Calculated properties

At the GGA-PBEsol level, InPt2P (Pmn2_1) (-1% [001] uniaxial strain) shows an atomic volume of 16.8 Å³/atom.
At the MACE-MPA-0 (machine-learned potential) level, Ba2LaCu2TlO7 (Pmm2) shows an atomic volume of 15.4 Å³/atom.
At the PET-MAD-S 1.6 (machine-learned potential) level, SnSiO4 (Cmmm) shows an atomic volume of 9.9 Å³/atom.
At the revPBE level, PbSiO3 (R32) shows an atomic volume of 12.4 Å³/atom. Measurements on PbSiO3 (P2/c) find a volume of 14.79 Å³/atom (diffraction).
At the vdW-DF-C09 level, KLaTi2O6 (Amm2) (+2% biaxial strain in the (001) plane) shows an atomic volume of 12.2 Å³/atom.
At the PET-OMat-S (machine-learned potential) level, cubic Ag2O (Pn-3m) shows an atomic volume of 18.6 Å³/atom. Experiment gives it a volume of 17.50 Å³/atom (diffraction).
At the PET-OMat-S+D3(BJ) (machine-learned potential) level, BiSbTe3 (R3m) (+0.75% [1-100] uniaxial strain) shows an atomic volume of 33.0 Å³/atom.
According to GFN1-xTB (tight binding), AlGa2PAs2 (P3m1) (-2.4% [0001] uniaxial strain) has an atomic volume of 22.5 Å³/atom.
At the GGA-PBEsol level, Zn2MgSe3 (Imm2) shows an atomic volume of 23.6 Å³/atom.
According to PET-OMat-S (machine-learned potential), Hf4Ta3 (Imm2) has an atomic volume of 20.6 Å³/atom.
At the GGA-PBE level, Al3InO6 (R3) shows an atomic volume of 9.7 Å³/atom.
At the GGA-PBEsol level, InAgAsCl (I2_12_12_1) shows an atomic volume of 27.2 Å³/atom.